Benchmark for RbReO3S (P21/c)

Volume: calculated: r2SCAN 21.85 Å³/atom | expt.: 21.66 Å³/atom (diffraction)